First-principles data

Compound  Space group  Case  Method  Remark  Calculated band gap [eV]  experiment
antifluorite Li2Se  -  ε_biax = +1.5% in the (110) plane  r²SCAN  -  3.42  -
CdHgBr4  -  nanosheet, uniaxial ΔL/L0 = +1.6% along the in-plane direction orthogonal to a shortest lattice vector  PBE  -  2.14  -
Bi2AlSbTe6  -  nanosheet  HSE03  -  0.95  -
Cd3Zn2S3Se2  R3m, No. 160  uniaxial strain ε = -3% along [1-100]  PBEsol  -  0.95  -
CuInAsCl  I212121, No. 24  -  PBEsol  -  0.00  -
S  Pm-3m, No. 221  -  HSE06+D3(BJ)  -  0.00  S (Fddd): band gap = 2.6 eV (300 K)
Pb2SnTiO6  R3m, No. 160  -  HSE06  -  4.08  -
LuFe4Al8  I4/mmm  at 4 GPa  PBE  -  0.00  -
HfO2  I41/amd, No. 141  at the lattice parameters of TiO2  PBEsol  -  4.34  unstrained HfO2 (monoclinic, P21/c): band gap = 5.7 eV
BaSrTi2O6  Fm-3m, No. 225  sheared by +2.25% between the [001] and [110] axes  HSE03  -  2.84  Ba0.5Sr0.5TiO3 (alloy, Pm-3m): optical gap = 3.05 eV (film, spin-coated at 5500 rpm on Si, annealed at 850 C, Tauc plot from reflectance)
hexagonal close-packed Ni  -  -  rSCAN  -  0.00  Ni (Fm-3m): band gap = 0 eV (a metal, no gap)
zinc blende GaSb  -  -  LDA  doubtful: the gap is so narrow that the bands may be crossed or inverted  0.13  band gap = 0.68 eV (zinc-blende, direct)
K5CuS3  P-62m, No. 189  -  B3LYP  -  2.01  -
B2 ZrPd  Pm-3m  -  r²SCAN  -  0.00  -
Cd2Ge2N3Br3  R3, No. 146  at the lattice parameters of Cd2Ge2N3Cl3  PBEsol  doubtful: the gap is so narrow that the bands may be crossed or inverted  0.13  -
PbZrO2Se  P4mm, No. 99  ε_biax = -2% in the (100) plane  PBE  -  2.02  -
YCdInO4  R3m  at 7.5 GPa  HSEsol  -  2.47  -
Cu2NiIn  F-43m, No. 216  -  PBEsol  -  0.00  -
tetragonal BaTiO3  -  uniaxial strain ε = -1% along [001]  vdW-DF-C09  -  1.79  unstrained BaTiO3 (P4mm): band gap = 3.3 eV
In4PAs3  P-43m, No. 215  uniaxial strain ε = -0.8% along [111]  PBEsol+D3(BJ)  -  0.00  -
AuCuSn2  R3, No. 146  (0001)-plane biaxial strain: +2%, cell clamped out of plane  r²SCAN  -  0.00  -
HfZrO4  P-4m2, No. 115  (110)-plane biaxial strain: +1.6%, cell clamped out of plane  r²SCAN  -  4.80  -
SnPbSi2O8  Imm2, No. 44  at p = 5 GPa  HSE06@PBE  -  3.26  -
PbCdSSe  P3m1  -  HSE06@PBE  -  1.03  -
LaI2  -  nanosheet, ε_biax = +1.6% in plane  PBE+D3  -  0.00  -
wurtzite ZnO  P63mc, No. 186  ε_biax = -0.75% in the (0001) plane  PBE  doubtful  0.71  unstrained ZnO (wurtzite, P63mc): band gap = 3.37 eV
B3NPAs  P3m1, No. 156  -  HSE06  -  0.75  -
SnGe2SiO8  C2/m, No. 12  uniaxial strain ε = -1% along [001]  HSE06@PBE  -  3.74  -
Zn2SeTe  R3m, No. 160  -  HSE03  -  1.26  ZnSe0.5Te0.5 (alloy, F-43m): band gap = 2.3 eV
InAlN2  P3m1, No. 156  -  PBE  -  0.73  Al0.5In0.5N (alloy, wurtzite, P63mc): optical gap = 2.56 eV (film, sputtered on sapphire, degenerate n-type 10^20-10^21 cm-3, Burstein-Moss shifted)
Sn3S2Se4  -  nanosheet, ε_biax = -0.8% in plane  PBEsol+SOC  -  0.73  -
ScGe2SbTe5  P3m1  -  GW (G₀W₀@PBE)  -  0.57  -